Simulation summary

Crystal, Symmetry, Case, experiment, Theory, Remark, Result
BiAsTe3, #160, -, -, HSE06 with spin-orbit coupling, -, SOC-included electronic gap at the HSE06 level 0.07 eV
Al2InP3, #9, -, -, DFT-r2SCAN, -, calculated band gap Eg 1.96 eV
InZn5Ti6, #71, -, -, DFT-r2SCAN, the magnetic order is undecided, magnetic moment per atom 0.49 μB per atom
AgMg2GaS4, I-42m, -, -, "G0W0 from r²SCAN, with spin-orbit coupling where it matters, averaged at 300 K, over all directions", -, average hole effective mass (G0W0) 2.528 mₑ
AgCsTe2, #12, -, -, strained cells' stresses (r²SCAN+rVV10), -, longitudinal modulus used as AMSET input 32 GPa
Sr6YGa(BO3)6, R-3, -, -, DFT-r2SCAN, -, bulk modulus B0 91 GPa
NdLaTe3, #62, -, -, DFT-HSE06, 4f levels left out, calculated band gap Eg 0.62 eV
Sn2Rh2Ac, #129, -, -, DFT-r2SCAN, -, TDDFT absorption depth at 30.4 nm 16.4 nm; TDDFT absorption depth at 58.4 nm 10.3 nm; reflectivity at 30.4 nm (TDDFT) 0.73 %; reflectivity at 58.4 nm (TDDFT) 5.5 %
In6Ba5O14, #36, -, -, DFT-r2SCAN, -, ΔEf -2.19 eV atom⁻¹
Ta3HfC4, #65, -, -, DFT-PBEsol, -, bulk modulus B0 322 GPa
Ir2Zr3Y, #26, -, -, DFT-r2SCAN, -, G 33 GPa; Young's modulus E 90 GPa
Pd5Se4, #87, -, -, DFT-r2SCAN, -, bulk modulus B0 70 GPa
Be2TeSe, #122, -, -, DFT-HSE06, -, "lattice thermal conductivity along the a axis at 300 K from the Boltzmann transport equation with HSE06 46.13 W/mK; κph,b (300 K, HSE06 BTE) 46.13 W/mK; component of the lattice thermal conductivity tensor along c at 300 K (DFT-HSE06, BTE) 46.78 W/mK; κ-weighted median phonon MFP (HSE06, BTE, 300 K) 178.4 nm; orientation-averaged phonon thermal conductivity at 300 K excluding phonon-isotope scattering (BTE with the HSE06 hybrid functional) 75.84 W/mK; 4-phonon scattering normalised by total scattering for heat-transporting modes at 300 K (phonon Boltzmann equation, HSE06 hybrid DFT) 6.0 %"
Ca2CuSi, R3m, -, -, DFT-r2SCAN, -, G 16 GPa; Young's modulus E 42 GPa
Sr2H2Te, #139, -, -, optB86b-vdW, -, magnetic moment per atom 0.00 μB per atom
marcasite iron disulphide, -, -, "FeS2 (pyrite, Pa-3): shear modulus = 125.8 GPa (isotropic mean value for mineral), Young's modulus = 286.8 GPa (298 K, average value)", r²SCAN+rVV10, -, G 139 GPa; Young's modulus E 324 GPa
InCu4Lu, #186, (20-21) face, -, DFT-r2SCAN, -, E_surf 1.57 J/m²
CrB-type SrSi, Cmcm, -, volume = 27.64 Å³/atom (diffraction), optB86b-vdW, -, atomic volume 27.1 A^3/atom
In3Pd5, #55, -, -, DFT-r2SCAN, -, "Ep,mid/Ep,max of the three principal plasma energies 0.93; planar-surface αs 34 %; visible light transmission (VLT) at 10 nm film thickness 32 %; −ε1/ε2 at 633 nm 0.63; optical reflectivity at a wavelength of 633 nm 65 %; reflectivity difference ΔR between polarisations at λ = 633 nm 8 points"
chalcopyrite magnesium silicon arsenide, -, -, optical gap = 1.83 eV (at an unstated temperature), evGW0 from r²SCAN, -, evGW0 direct band gap 2.17 eV
Ca2BiScO6, P21/c, -, -, a fit to the RPA's screening (on r²SCAN's bands), -, range-separation parameter 1.40 Å⁻¹
Al7MgSr2, #115, -, -, DFT-r2SCAN, -, electrical resistivity due to phonon scattering at 300 K in the direction of highest conductivity (r²SCAN plus any spin-orbit coupling correction) 12.04 μΩ-cm
HgAg2SiSe3S, #8, -, -, DFT-HSE06, -, magnetic moment per atom 0.00 μB per atom
Bi10Te3, #166, temperature: 300, -, "Boltzmann equation in PET-OMAD, on a structure that the potential relaxed and DFT didn't", "without scattering by electrons; metallic, and in good metals electrons carry most of the heat; the lattice part leaves out scattering by electrons, so may be too high", bb component of the lattice thermal conductivity tensor at 300 K (BTE with MLIP force constants) 1.54 W/mK; MLIP-based BTE lattice thermal conductivity along c at 300 K 1.32 W/mK
AlAg2BSe4, #82, -, -, DFT-r2SCAN, -, "lattice contribution to the thermal conductivity along a at 300 K (Boltzmann transport, r2SCAN functional) 0.79 W/mK; lattice thermal conductivity along the b axis at 300 K (BTE, r2SCAN) 0.79 W/mK; c-axis κ_lat at 300 K from first-principles Boltzmann transport (r²SCAN) 0.60 W/mK; thermal-conductivity-weighted median phonon mean free path at 300 K from r2SCAN BTE calculations 4.3 nm; r2SCAN-BTE orientationally averaged lattice thermal conductivity at 300 K in the isotopically pure limit 0.74 W/mK; 4ph scattering rate Γ_4ph normalised by the total rate for heat-carrying modes at 300 K (BTE with r2SCAN force constants) 26.0 %"
Pr2GeAs, #63, -, -, vdW-DF-cx, -, atomic volume 26.4 A^3/atom
ZrAs2 (zirconium diarsenide), #62, -, -, DFT-r2SCAN, -, ΔEf -0.96 eV atom⁻¹
Bi12YO20, #197, -, -, DFT-r2SCAN, -, calculated band gap Eg 0.00 eV
ZnAlSbTe, R3m, -, -, r²SCAN+rVV10, -, mass density 4.94 g/cm^3; energy relative to competing phases 9 meV atom⁻¹; cohesive energy per atom 3.04 eV atom⁻¹
Tb2O2Se (terbium oxide selenide), #164, -, -, DFT-HSE06, 4f levels left out, calculated band gap Eg 3.13 eV
LaWN3 (lanthanum tungsten nitride), #161, temperature: 300, -, Boltzmann equation in PBEsol, -, "average lattice thermal conductivity at 300 K from the Boltzmann transport equation (PBEsol) 6.39 W/mK; PBEsol Boltzmann-transport lattice thermal conductivity κl along the lowest-κ direction at 300 K 6.30 W/mK; max/min anisotropy ratio of κ_lat at 300 K from Boltzmann transport calculations using the PBEsol functional 1.02; phonon ⟨Γ/ω⟩ at 300 K (PBEsol, BTE) 2.12 %; fraction of lattice thermal conductivity due to wave-like tunneling at 300 K from the Boltzmann transport equation with PBEsol 7.44 %"
NaSrAs, P-62m, -, -, r²SCAN+rVV10, -, magnetic moment per atom 0.00 μB per atom